DFT results

Sr₂CdO₂I₂ in C2/m, on the lattice of Sr2ZnO2I2; HSE06; calculated minimum vertical band gap: 4.621 eV
karrooite (magnesium dititanate) in Cmcm, +0.8% biaxial strain in the (010) plane; r2SCAN (remark: doubtful); effective mass of electrons: 1.83 m_0
Pd₅Ag in C2/m, -2% biaxial strain in the (001) plane; PET-OMat-S (machine-learned potential); strain-induced change in total energy: 10.97 meV atom⁻¹; mean in-plane normal stress in the tension-positive convention: -5.681 GPa
Mo3VS8 in P-6m2, at 1.5 GPa; HSE06+D3(BJ); net spin moment: 0.1 Bohr magnetons per atom
W₄Ta₃ReSn₄ in Amm2, on the lattice of W4ReMo3Sn4; HSE06; density of electronic states g(E) within roughly 0.4 eV on either side of the Fermi level: 0.421 states/eV per atom
In₃Te₂ in R-3m; r2SCAN; formation energy: -0.3 eV per atom
strontium orthovanadate (Sr₃V₂O₈) in R-3m, -1.5% uniaxial strain along [1-100]; MACE-MPA-0 (machine-learned potential); volume per atom: 15 Å^3/atom; vs experimental value: unstrained Sr3V2O8 (R-3m): volume 14.10 Å³/atom (diffraction)
RhPt₂Cu₄Ni in I4/mmm, -1.5% biaxial strain in the (001) plane; PBEsol+SOC; calculated VBM–CBM gap: 0.0 eV
lithium monoboride (LiB) in P6₃/mmc, on the lattice of RhB; PBEsol (remark: doubtful; without LO-TO splitting); maximum zone-center phonon frequency (no LO-TO splitting): 628 cm-1
Tl-2212 (Ba₂CaCu₂Tl₂O₈), +1.6% uniaxial strain along [100]; PBEsol; calculated VBM–CBM gap: 0.0 eV
Mn₃Fe₃Co₂Pt₂ in P4mm; PBEsol; formation energy: 0.0 eV per atom
GaAsO₃ in R3m; r2SCAN; volume per atom: 12 Å^3/atom